Calculated properties

With r²SCAN, we obtain for Cd2ZnS2Te (space group Imm2) (remark: without LO-TO splitting) a top optical phonon of 281 cm⁻¹.
With PBEsol, we obtain for MgMoPd6 (space group P4/mmm) a density of states within about 0.2 eV of the Fermi level of 0.509 states/eV per atom, a shear modulus (Hill average) of 88.74 GPa, a Young's modulus (Hill average) of 229.8 GPa, an elastic constant C11 of 273.7 GPa, an elastic constant C12 of 151.9 GPa and an elastic constant C13 of 143.3 GPa.
With PBEsol, we obtain for rubidium hexafluorotantalate(V) (RbTaF6) (space group Fm-3m) (uniaxially strained by -1% along [001]) a mean electronic relative permittivity of 1.716, a long-wavelength refractive index (mean over directions) of 1.310 and a birefringence (extraordinary less ordinary index) of 0.002.
With PBEsol, we obtain for lutetium orthotantalate (LuTaO4) (space group P2/c) a lowest optical phonon at the zone centre (negative if imaginary) of 99.45 cm⁻¹.
Calculations on Pt7Au (space group Fm-3m) with PET-OMat-S (machine-learned potential) yield a lowest optical phonon at the zone centre (negative if imaginary) of 73.88 cm⁻¹.
Calculations on cobalt monoboride (CoB) (space group Pnma) ([001], [010] shear strain component = +1.5%) with HISS yield a lowest optical phonon at the zone centre (negative if imaginary) of 194.6 cm⁻¹.
Calculations on Cs2SI4 (space group I4/mmm) with HSE06 yield a volume of 53 Å³ per atom.
Calculations on Fr3ScF6 (space group I4/m) with r²SCAN (remark: doubtful: two programs disagree under PBEsol) yield a hole mass (harmonic mean over directions) of 3.522 m_e.
With r²SCAN, we obtain for La2PdZnAs2O2 (space group P-4m2) a lattice constant a of 4.106 Å, a lattice constant c of 8.921 Å, a density of 6.972 g/cm³, a mean distance to the nearest neighbour of 2.461 Å, a shortest distance from As to its first shell of neighbours of 2.538 Å and a longest distance from As to its first shell of neighbours of 2.538 Å.
With AK13, we obtain for FrBrCl (space group C2/m) (pressure: 3 GPa) a mean electronic relative permittivity of 3.323 and a long-wavelength refractive index (mean over directions) of 1.823.
With r²SCAN, we obtain for Nb2Pd (space group Fmmm) (under biaxial strain of -0.5% in the (100) plane) a volume of 17 Å³ per atom.
With PBEsol, we obtain for ordered Cd0.2Hg0.6Zn0.2Se (space group Imm2) a volume of 27 Å³ per atom.
Calculations on K2PdS2 (space group Immm) with PBEsol (remark: without LO-TO splitting) yield a top optical phonon of 323 cm⁻¹.
Calculations on Li5TlO4 (space group P2/m) with SevenNet-l3i5 (machine-learned potential) yield a volume of 10 Å³ per atom. In the lab, Li5TlO4 (P42/nmc) shows a volume of 10.34 Å³/atom (diffraction).
Calculations on VMo2W3 (space group P4/mmm) with r2SCAN+SOC yield a volume of 15 Å³ per atom.
Calculations on Rh2Cu3 (space group I4/mmm) with PET-OMat-S (machine-learned potential) yield an elastic constant C44 of 101.0 GPa, a Poisson's ratio (Hill average) of 0.343, a longitudinal speed of sound in a polycrystal of 4.959 km/s, a transverse speed of sound in a polycrystal of 2.424 km/s and an elastic Debye temperature of 346.1 K.